Formula & Space group & System & Theory & Mean atomic volume [Å^3/atom] & lab value \\
\hline
SnSeTe & No. 186 & - & PBE+D3(BJ) & 27.2 & - \\
MoSTe & No. 160 & - & r2SCAN+rVV10 & 21.3 & - \\
NaLaSn2O6 & Fm-3m & at 5 GPa & r²SCAN & 12.7 & - \\
Bi₂STe₂ & No. 160 & external pressure of 4.5 GPa & SevenNet-l3i5+D3(BJ) (machine-learned potential) & 28.0 & Bi2STe2 (R-3m) at ambient pressure: volume = 32.29 Å³/atom (diffraction) \\